ZrNiBe2 (R-3m) was studied in r2SCAN, where its formation energy equals -0.32 eV/atom. WICl (P1) (no spin) was studied in r2SCAN+rVV10, where its volume equals 27.5 Å³/atom. Sb2Te3Se (P-1) was studied in r2SCAN+rVV10, where its volume equals 31.6 Å³/atom. Hf2Fe2In (P4/mbm) was studied in r2SCAN, where its net magnetic moment equals 0.69 μB/atom. TlCuBr2 (I-42d) was studied in r2SCAN+rVV10, where its shear modulus equals 10 GPa and its Young's modulus equals 27 GPa. B8O11Cl2 (Cmc2_1) was studied in r2SCAN, where its volume equals 9.0 Å³/atom. Rb2PdP2 (Cmcm) was studied in r2SCAN+rVV10, where its density equals 4.01 g/cm³, its energy above competing phases equals -93 meV/atom and its cohesive energy equals 3.26 eV/atom. Cs2Mn3Cl12 (P-4m2) was studied in PBE, where its formation energy equals -1.18 eV/atom. Within PBE, CrCoB2 (Pmc21) is found to have a volume of 8.2 Å³/atom. Experimentally, Bi3O4Cl (C2/c) has a volume of 18.66 Å³/atom (293 K, diffraction). Bi3O4Cl (C2/c) was studied in PBE, where its volume equals 19.9 Å³/atom. Within r2SCAN, SmIn6Ge (Pmma) is found to have a formation energy of -0.24 eV/atom. Within r2SCAN, Lu2Mg17 (R-3m) is found to have a formation energy of 0.03 eV/atom.